Simulation summary

cassiterite (SnO₂), starting from the rutile prototype | MACE-MPA-0 (machine-learned potential) | V/N 12.5 Å3/atom; vs observed: volume 11.92 Å³/atom (diffraction)
triclinic TiGeSi₂N₄O₂ in No. 1, under uniaxial strain of -2.4% in the [010] direction | MACE-MPA-0 (machine-learned potential) | V/N 13.3 Å3/atom
Ba2PdH6 in Cmce | PBEsol | V/N 13.8 Å3/atom
trigonal Co-Pd-Mn compound Co₃PdMn₂ in No. 156 | PBEsol | V/N 11.2 Å3/atom
tetragonal MgCd₂ZnSe₄ (magnesium cadmium zinc selenide) in No. 82, +2.4% biaxial strain parallel to (001) | PBE | V/N 27.8 Å3/atom
hexagonal Tb-Co-Cd compound TbCoCd₄ in No. 189 | PBE | V/N 21.1 Å3/atom
tetragonal SnGeS₂ in No. 99 | rev-vdW-DF2 | V/N 23.2 Å3/atom
hexagonal Ta₃Te₄ (tantalum telluride) in No. 176 | MACE-MPA-0 (machine-learned potential) | V/N 25.8 Å3/atom